Calculated properties

Calculations on Al1 F6 K1 Ni1 [Imma] with r²SCAN+U yield a volume per atom of 13.6 Å³/atom.
Calculations on Al1 Si2 Ti1 [I4/mmm] with PBE yield an E_f of -0.26 eV atom⁻¹.
With r²SCAN+U, we obtain for Ba2 Co1 O6 Ti1 [P-3m1] an E_f of -2.61 eV atom⁻¹.
Calculations on O4 Sc1 V1 [P2/c] with r2SCAN yield a crystallographic density D_x of 4.34 g cm⁻³ and a cohesive energy per atom of 6.43 eV atom⁻¹. When O4 Sc1 V1 (I41/amd) is measured, the density is 3600 kg/m³, or 3.6 g/cm³.
With the RPA on the volume (on PBEsol's orbitals), we obtain for Mg3BN3 [P63/m] a RPA atomic volume of 10.15 Å³/atom. When Mg3BN3 (P63/mmc) is measured, the volume is 12.46 Å³/atom (diffraction).
With r2SCAN, we obtain for Li2PdBi [F-43m] a volume per atom of 17.5 Å³/atom.
Calculations on Ba1 Lu2 Mg1 O5 [Pnma] with HSE06 yield a calculated smallest direct gap of 5.08 eV, a crystallographic density D_x of 8.22 g cm⁻³ and an energy relative to the most stable decomposition products of 35 meV/atom.
With PBE, we obtain for La1 Li1 Te1 [P63/mmc] an E_f of -1.03 eV atom⁻¹.
Calculations on NaMn2CrO6 [P63/mcm] with r²SCAN+U yield a calculated band-gap energy of 1.66 eV.
Calculations on Ca1 N1 Sc2 Zn1 [P4/mmm] with r2SCAN yield a magnetic moment per atom of 0.08 μB per atom.
With r2SCAN, we obtain for K2MnVF6 [Fm-3m] a bulk elastic modulus of 75 GPa.
With r2SCAN, we obtain for B1 Co2 Fe4 P2 [Amm2] a magnetic moment per atom of 1.09 μB per atom.
Calculations on Ag6 In1 Sm1 [Fm-3m] with r2SCAN (remark: 4f moments left out) yield a magnetic moment per atom of 0.00 μB per atom.
Calculations on As1 Cs1 Mn2 S1 [I4mm] with r2SCAN yield a largest atomic magnetic moment of 3.96 Bohr magnetons, a J_s of 0.00 T and an energy by which FM order is favored over the best competing order of -442 meV per magnetic atom.
With r2SCAN, we obtain for Ca2 Na1 O9 Ru3 [P-3c1] a volume per atom of 11.3 Å³/atom.
Calculations on Fe2 H6 Hf1 Zr1 [Amm2] with r2SCAN yield an E_f of -0.34 eV atom⁻¹.
With r2SCAN, we obtain for Li4NF [C2/c] a volume per atom of 9.5 Å³/atom.
With r2SCAN, we obtain for O6 Pb2 W1 Zn1 [Fm-3m] a magnetic moment per atom of 0.00 μB per atom.
Calculations on CoRuO4 [I41md] with r²SCAN+U yield a largest atomic magnetic moment of 1.03 Bohr magnetons, a J_s of 0.06 T, an absolute value of the spin polarization at E_F of 33 % and an energy by which FM order is favored over the best competing order of -15 meV per magnetic atom.
With r²SCAN+U, we obtain for Fe1 O2 Tl1 [I-4] a volume per atom of 16.6 Å³/atom.
Calculations on As1 Np1 [Fm-3m] with r²SCAN+rVV10 yield an E_f of -1.32 eV atom⁻¹.
Calculations on Na5SbO5 [C2/m] with r2SCAN yield a calculated band-gap energy of 2.45 eV.
Calculations on Ge2 Hf1 Nb2 [P4/mbm] with r2SCAN yield a volume per atom of 17.2 Å³/atom.
Calculations on Ag1 O3 V1 [I41md] with r²SCAN+rVV10 yield a volume per atom of 12.3 Å³/atom. Measurements on Ag1 O3 V1 (C2/c) find a volume of 14.08 Å³/atom (diffraction).
With r2SCAN, we obtain for YHfSe2F3 [Imm2] a crystallographic density D_x of 4.23 g cm⁻³, an energy relative to the most stable decomposition products of 207 meV/atom and a cohesive energy per atom of 5.62 eV atom⁻¹.
With r²SCAN+U, we obtain for Ba1 K2 Mn1 O8 V2 [P-3m1] a volume per atom of 14.8 Å³/atom. As measured, Ba1 K2 Mn1 O8 V2 (P-3m1) has a volume of 15.02 Å³/atom (293 K, diffraction).
Calculations on F7 Fe3 Hg2 O2 [C2/m] (transition: Néel) with r²SCAN+U fit to orders yield a Curie-Weiss temperature from energy mapping of -658 K.
With r²SCAN+rVV10, we obtain for 1T-WTe2 an E_f of 0.12 eV atom⁻¹. Measurements on WTe2 (Pmn21) find a formation enthalpy of -38 kJ/mol (single crystal, 298.15 K, fluorine combustion calorimetry).
Calculations on body-centered cubic Ge [Im-3m] with r2SCAN yield a volume per atom of 18.7 Å³/atom. Experiment gives Ge (Fd-3m) a volume of 22.63 Å³/atom (298 K, diffraction).
With r2SCAN, we obtain for K4 Ni1 Sn4 [P42/n] a magnetic moment per atom of 0.00 μB per atom.
With HSE06, we obtain for SrMg5N4 [P-3m1] a calculated smallest direct gap of 2.73 eV.
Calculations on Fe2 N3 Si1 [Cmc21] with r2SCAN yield a largest atomic magnetic moment of 3.25 Bohr magnetons, a J_s of 0.00 T, an absolute value of the spin polarization at E_F of 0.0 % and an energy by which FM order is favored over the best competing order of -270 meV per magnetic atom.